Na5GaGe2 (space group P21/m) was studied in r2SCAN meta-GGA, where its shear modulus equals 12 GPa and its Young's modulus equals 31 GPa.

Within r2SCAN meta-GGA, Dy2Tb3S6 (space group No. 12) is found to have a bulk modulus of 81 GPa.

the NbBi24Sb7S48(010) surface (space group No. 1) was studied in r²SCAN+rVV10 (remark: may be polar), where its surface energy equals 0.3 J/m2.

As measured, CuI (F-43m) has a formation enthalpy of -67.8 kJ/mol (298.15 K). Within r²SCAN+rVV10, marshite (copper(I) iodide) is found to have a formation energy of -0.2 eV/atom.

the Al5Si(131) surface (space group No. 65) was studied in r2SCAN meta-GGA, where its work function equals 4.2 eV.

Within r2SCAN meta-GGA, Ni5Co6 (space group No. 2) (remark: 73% if the elements aren't told apart) is found to have a share of the equilibrium shape on its main form of face of 19 %.

the alpha-tantalum hemicarbide(01-11) surface was studied in r2SCAN meta-GGA, where its adsorption energy of whole H2O in r2SCAN equals -0.85 eV.

AlFeZr (space group No. 38) was studied in r2SCAN meta-GGA, where its root-mean-square Fermi velocity equals 2.34 10⁵ m/s, its plasma frequency along a equals 2.25 eV, its plasma frequency along b equals 2.48 eV and its plasma frequency along c equals 2.41 eV.

A neutral vacancy on the oxygen sublattice (v_O) in VTiO3 (space group No. 161) was studied in r²SCAN with the RPA's correction, where its energy of a vacancy of O with the RPA's correction equals 6.06 eV.

Within r2SCAN meta-GGA, Ga9Rh3Ca2 (space group No. 15) is found to have a bulk modulus of 107 GPa.

Within r²SCAN+rVV10, CNSOF5 (space group No. 2) is found to have a magnetic moment of 0.0 μB/atom.

Within derived from a search for surface states (r²SCAN+rVV10), Cd3HgTe4 (space group No. 215) (remark: may differ on a face or cut of like energy) is found to have a share of the crystal's semilocal gap that the face keeps of 100 %.

Within r²SCAN+rVV10, La5Sb3 (space group No. 193) is found to have a bulk modulus of 56 GPa.

Within r²SCAN+rVV10, SbPO2F6 (space group No. 2) is found to have a magnetic moment of 0.0 μB/atom.

Within r2SCAN meta-GGA, WNiP (space group P-62m) is found to have a shear modulus of 92 GPa and a Young's modulus of 249 GPa.

Within DFT-LDA, ilmenite-type sodium niobate is found to have a magnetic moment of 0.0 μB/atom.

Within r²SCAN+rVV10, Al2GaPr2Ge (space group No. 25) (remark: 4f moments left out) is found to have a magnetic moment of 0.0 μB/atom.

Within r²SCAN+rVV10, the double perovskite calcium orthotellurate(010) surface is found to have a semilocal ionisation energy of 6.99 eV and a semilocal electron affinity of 2.55 eV.

Within r2SCAN meta-GGA, the SnB2O3F2(10-11) surface (space group No. 157) is found to have a surface energy of 0.6 J/m2.

Within r2SCAN meta-GGA, the Bi2Sr2Se5(100) surface (space group No. 62) is found to have an adsorption energy of whole H2 in r2SCAN of -0.08 eV.

Cd3HgS4 (space group No. 215) was studied in r²SCAN+rVV10, where its density equals 5.50 g/cm³, its energy above competing phases equals 15 meV/atom and its cohesive energy equals 2.75 eV/atom.

Within r²SCAN+U+rVV10, MoMnSeO6 (space group No. 18) is found to have a magnetic moment of 0.0 μB/atom.

TmSm3O6 (space group No. 148) was studied in HSE06 hybrid DFT (remark: 4f levels left out), where its calculated band gap equals 5.7 eV.

the L10 CdPd(101) surface was studied in r2SCAN meta-GGA, where its surface energy equals 1.1 J/m2.

ScInB2O6 (space group No. 148) was studied in HSE06 hybrid DFT, where its calculated band gap equals 6.0 eV.

RhCuBe2 (space group P4/mmm) was studied in r2SCAN meta-GGA, where its bulk modulus equals 192 GPa.

Within r2SCAN meta-GGA, interstitial fluorine (F_i) in Mo5W11 (space group No. 6) is found to have a binding energy of one added F atom of -1.83 eV, a volume that one added F atom takes up of 10.9 Å³ and a change of the cell's net moment with one F atom added of 0.00 μB.

Within r2SCAN meta-GGA, SrBa2TeO6 (space group No. 12) is found to have a volume of 16 Å³/atom.

Within r2SCAN meta-GGA, Ga6NbZr (space group No. 123) is found to have a volume of 16 Å³/atom.

As measured, RbCdCl3 (Pnma) has a formation enthalpy of -856.3 kJ/mol (by solution calorimetry). rubidium cadmium chloride (space group No. 62) was studied in HSE06+D3, where its formation energy equals -1.7 eV/atom.

Within HSE06 hybrid DFT, Au2BaGeSe4 (space group No. 23) is found to have a magnetic moment of 0.0 μB/atom.

CdCuAgSiS4 (space group No. 82) was studied in r²SCAN+rVV10, where its formation energy equals -0.6 eV/atom.